At the GGA-PBE level, rhombohedral GaInPAs in #160 (ε$_{biax}$ = +1% in the (0001) plane) shows a calculated smallest direct gap of 0.147 eV.
According to HSEsol, rhombohedral Al$_3$GaInAs$_5$ in #160 (ε$_{biax}$ = -0.75% in the (0001) plane) has a calculated smallest direct gap of 1.071 eV.
According to r²SCAN, a freestanding sheet of Sn$_2$NBr has a calculated smallest direct gap of 0.905 eV.
According to HSE06@PBE, BaCaZr2O6 in P4/mmm (started as P4/mmm (form 2)) has a calculated smallest direct gap of 5.481 eV.
According to GGA-PBE, HfSi2O6 in C222 (+1.8% shear strain between [100] and [010]) has a calculated smallest direct gap of 5.338 eV.
At the HSE level, MoSTe in P-3m1 shows a calculated smallest direct gap of 1.847 eV.
According to GGA-PBEsol, Al3PSb2 in P3m1 (on the lattice of Al3AsSb2) (remark: doubtful: the gap is so narrow that the bands may be crossed or inverted) has a calculated smallest direct gap of 0.049 eV.
At the HSE level, rock-salt CsCl shows a calculated smallest direct gap of 6.206 eV. Measurements on CsCl (Pm-3m) find a band gap of 8.3 eV.
According to PBEsol+D3(BJ), zinc-blende SiC (+3.6% axial strain along [110] at fixed cross-section) has a calculated smallest direct gap of 4.075 eV. Experiment gives unstrained SiC (cubic, F-43m) a smallest direct gap of 6.0 eV (300 K).
According to PBE+D3(BJ), SiSSe in P3m1 (on the lattice of GeSSe) has a calculated smallest direct gap of 1.379 eV.
According to r²SCAN, orthorhombic Tl$_2$ClI in #38 has a calculated smallest direct gap of 1.918 eV.
According to optB86b-vdW, tetragonal Cd$_5$S$_2$Se$_3$ in #119 has a calculated smallest direct gap of 0.599 eV.
At the HSE06@PBE level, orthorhombic Zn$_2$MgO$_3$ in #44 (+2.4% axial strain along [001] at fixed cross-section) shows a calculated smallest direct gap of 3.164 eV. Experimentally, Zn2MgO3 (alloy, P63mc) has a band gap of 3.99 eV (film, optical transmission).
At the GGA-PBEsol level, TaNO in C2/m (+1.6% uniaxial strain along [001], other dimensions held) shows a calculated smallest direct gap of 2.396 eV. In the lab, unstrained TaNO (C2/m) shows a smallest direct gap of 2.59 eV (powder, optical).
According to GLLB-SC, orthorhombic HfSnO$_4$ in #65 has a calculated smallest direct gap of 4.561 eV.
According to LDA, tetragonal SnZnO$_2$ in #99 (at 2 gigapascals) has a calculated smallest direct gap of 1.552 eV.
According to HSE06@PBE, trigonal CdMgSSe in #156 (ε$_{biax}$ = +2.4% in the (10$\bar{1}$0) plane) has a calculated smallest direct gap of 1.939 eV.
At the HSE03 level, rhombohedral BiLi$_3$S$_3$ in #161 (at 10 gigapascals) shows a calculated smallest direct gap of 2.901 eV.
According to r²SCAN, corundum-type Ga$_2$O$_3$ has a calculated smallest direct gap of 3.311 eV. Experiment gives Ga2O3 (R-3c) a smallest direct gap of 5.3 eV (α (corundum)).
At the r2SCAN+rVV10 level, rhombohedral SnSi$_9$ in #160 (remark: doubtful: the gap is so narrow that the bands may be crossed or inverted) shows a calculated smallest direct gap of 0.636 eV.
According to HSE06@PBE, Li2HOCl in Pnma (+2.4% biaxial strain in the (001) plane, other dimensions held) has a calculated smallest direct gap of 6.841 eV.
At the HSE level, rhombohedral AlGaLa$_2$O$_6$ in #148 shows a calculated smallest direct gap of 6.003 eV.
According to HSE, tetragonal Pb$_4$SSe$_3$ in #123 has a calculated smallest direct gap of 0.513 eV.
At the LDA level, monoclinic SiGe in #8 (+2.4% axial strain along [010] at fixed cross-section) shows a calculated smallest direct gap of 0.569 eV.